Calculations on RbCuSe [I41/amd] with r2SCAN+rVV10 yield a volume of 31.6 Å³ per atom. Calculations on lithium tetrachloroiodate [C2/c] with r2SCAN+D4 yield a volume of 25.4 Å³ per atom. Calculations on Au5Ga4Sb3 [R-3m] with GGA-PBEsol yield a volume of 21.1 Å³ per atom. With r2SCAN meta-GGA, we obtain for BaP2W2 [I4/mmm] a volume of 20.9 Å³ per atom. Calculations on AgAuBe2 [P2_1] with r2SCAN meta-GGA yield a volume of 12.9 Å³ per atom. With DFT-LDA, we obtain for Au7Cd6Ta3 [P4/mmm] a volume of 17.5 Å³ per atom. Calculations on Br4ClK [Cmcm] with r2SCAN+rVV10 yield a volume of 36.4 Å³ per atom. Calculations on rubidium dibromoiodide [P2_1/m] with r2SCAN+rVV10 yield a volume of 37.7 Å³ per atom. Calculations on RbLiCl2 [P3121] with r2SCAN meta-GGA yield a volume of 29.4 Å³ per atom. With DFT-LDA, we obtain for IrZr2 [I4/mcm] a volume of 19.2 Å³ per atom. With r2SCAN+D4, we obtain for Se2Br2 [P21/c] a volume of 32.6 Å³ per atom. In experiments on it, the volume is 32.36 Å³/atom (diffraction). With r2SCAN+rVV10, we obtain for F7K2V [Pmmn] a volume of 14.7 Å³ per atom. With vdW-DF3-opt2, we obtain for LuS2Se [Cmcm] a volume of 19.8 Å³ per atom. With r2SCAN meta-GGA, we obtain for Sc4Se5 [I4/m] a volume of 22.1 Å³ per atom. With r2SCAN meta-GGA, we obtain for Na2CaSiO4 [I-4] a volume of 14.2 Å³ per atom. When Na2CaSiO4 (P213) is measured, the volume is 13.08 Å³/atom (diffraction). With r2SCAN meta-GGA, we obtain for NiRhH2 [P4/nmm] a volume of 7.3 Å³ per atom. With r2SCAN meta-GGA, we obtain for δ-Ti3Hg [Pm-3m] a volume of 18.0 Å³ per atom. In experiments on Ti3Hg (Pm-3m), the volume is 18.07 Å³/atom (diffraction). With r2SCAN+rVV10, we obtain for HgKScSe3 [P2_1/m] a volume of 27.7 Å³ per atom. With vdW-DF3-opt2, we obtain for Ta2Se [P4/nmm] a volume of 18.8 Å³ per atom. When it is measured, the volume is 18.67 Å³/atom (diffraction). Calculations on NiAs-type VP [P63/mmc] with r2SCAN meta-GGA yield a volume of 14.0 Å³ per atom. In experiments on it, the volume is 13.62 Å³/atom (diffraction). Calculations on LiNNi3 [Cmcm] with r2SCAN meta-GGA yield a volume of 10.0 Å³ per atom. With r2SCAN+rVV10, we obtain for AgMgF3 [R-3] a volume of 13.1 Å³ per atom. Calculations on silver perrhenate [P-1] with r2SCAN meta-GGA yield a volume of 17.8 Å³ per atom. In experiments on AgReO4 (I41/a), the volume is 14.18 Å³/atom (297 K, diffraction). Calculations on AsLiPt [F-43m] with r2SCAN meta-GGA yield a volume of 16.5 Å³ per atom. With GGA-PBE, we obtain for SnTc2Zr [Fm-3m] a volume of 17.4 Å³ per atom. With r2SCAN meta-GGA, we obtain for Ti2NbO2N3 [Cmc21] a volume of 11.9 Å³ per atom. Calculations on CaF27Lu6Rb7 [Immm] with r2SCAN meta-GGA yield a volume of 19.8 Å³ per atom. Calculations on hexagonal GaMnNi [P6_3/mmc] with r2SCAN meta-GGA yield a volume of 13.0 Å³ per atom. Calculations on ordered Ba0.5Sr0.5O [R-3m] with HSE06 hybrid DFT yield a volume of 19.1 Å³ per atom. Calculations on HgGeTe5 [I-4] with r2SCAN+rVV10 yield a volume of 32.6 Å³ per atom. Calculations on BaBiH [I4/mmm] with r2SCAN+rVV10 yield a volume of 30.7 Å³ per atom. With r2SCAN meta-GGA, we obtain for BaAg [Pm-3m] a volume of 34.0 Å³ per atom. In experiments on BaAg (Pnma), the volume is 35.86 Å³/atom (diffraction).